Crystal; Symmetry; Theory; Remark; Result; experimental value
Al2AsSb; P-4m2; GAM; doubtful; static dielectric constant 13.2; -
trigonal Cu₂HfAs₂; No. 164; PET-OMat-S (machine-learned potential); without LO-TO splitting; highest zone-center phonon frequency 221 cm-1; -
tetragonal CsMgH₂F; No. 123; PBEsol; -; calculated smallest direct gap 2.737 eV; -
orthorhombic TaNbPd₃; No. 63; AM05; -; density of states within about 0.2 eV of the Fermi level 0.688 states/eV per atom; -
CrVO4-type GaPO4; Cmcm; r2SCAN+D3(BJ); -; volume 10.2 Å³/atom; GaPO4 (P3121): volume 12.60 Å³/atom (173 K, diffraction)
triclinic Cs₂Au₂HfSe₃S; No. 1; PET-OMAD-S (machine-learned potential); -; bulk modulus 28 GPa; -
orthorhombic Cu₂SnSTe₂; No. 36; MACE-MPA-0 (machine-learned potential); -; volume 26.4 Å³/atom; -
tetragonal PtHg₂Zn₃; No. 123; HSE06; without LO-TO splitting; highest zone-center phonon frequency 169 cm-1; -
rhombohedral Ga₃Al₂N₄As; No. 160; SevenNet-l3i5 (machine-learned potential); doubtful: it relaxed to a cell whose proportions differ from the given one's by over 8%; volume 12.8 Å³/atom; -
triclinic NaTe; No. 2; PBEsol; -; lowest optical phonon at the zone centre (negative if imaginary) 61.88 cm⁻¹; -
orthorhombic Na₂Pd₃Se₄; No. 69; r2SCAN+D3(BJ); -; formation energy -0.65 eV/atom; -
trigonal V₃Mo₃Al₂C₄; No. 164; PBEsol; -; volume 11.5 Å³/atom; -